Computed values

PBE predicts that grattarolaite (Fe3PO7) in R3m (-2.4% biaxial strain in the (0001) plane) (remark: not the ground state) has a cell volume per atom of 12 Å^3/atom. When unstrained Fe3PO7 (R3m) is measured, the volume is 11.54 Å³/atom (diffraction). PBE gives rock salt CsF in Fm-3m a cell volume per atom of 29 Å^3/atom. As measured, it has a volume of 27.11 Å³/atom (diffraction). PBEsol predicts that rhombohedral Ga1 O3 Sc1 in R3c (at 10 GPa) has a cell volume per atom of 10 Å^3/atom. MACE-MPA-0 (machine-learned potential) predicts that tetragonal Al1 N2 Ti1 in P4/mmm has a cell volume per atom of 9 Å^3/atom. CHGNet 0.3.0 (machine-learned potential) predicts that orthorhombic S1 Se2 Te2 Zn5 in Imm2 has a cell volume per atom of 25 Å^3/atom. MACE-MPA-0 (machine-learned potential) predicts that tetragonal Mo1 N3 Zr2 in I4/mmm has a cell volume per atom of 12 Å^3/atom. PET-MAD-S 1.6 (machine-learned potential) gives tetragonal O6 Pb2 Ti1 Zr1 in P4mm a cell volume per atom of 14 Å^3/atom. PBEsol gives rhombohedral In2 Mg1 O6 Zn2 in R3m a cell volume per atom of 13 Å^3/atom. r2SCAN gives hexagonal K5 Na1 Se3 in P-62m a cell volume per atom of 36 Å^3/atom. PBE+D3 predicts that rhombohedral Hg1 Mg1 Se5 Zn3 in R3m (remark: doubtful: the cell isn't fully relaxed) has a cell volume per atom of 25 Å^3/atom. PET-OMat-S (machine-learned potential) gives rhombohedral In1 O6 Tl1 V2 in R-3 (R-3 order with 0% unlike pairs) a cell volume per atom of 25 Å^3/atom. r²SCAN+rVV10 gives trigonal Hf1 S1 Se1 in P3m1 a cell volume per atom of 24 Å^3/atom. GFN1-xTB (tight binding) predicts that WZrS3Se in P3m1 (+1.2% biaxial strain in the (0001) plane) (remark: doubtful: it relaxed to a cell whose proportions differ from the given one's by over 8%) has a cell volume per atom of 20 Å^3/atom. PBEsol predicts that cubic Ge1 Ni1 Si1 in F-43m (-1% biaxial strain in the (001) plane) has a cell volume per atom of 14 Å^3/atom. PBEsol predicts that LiScO2 in Pnma has a cell volume per atom of 12 Å^3/atom. PET-OMat-S (machine-learned potential) gives orthorhombic Co1 Ru3 in Pmm2 a cell volume per atom of 13 Å^3/atom.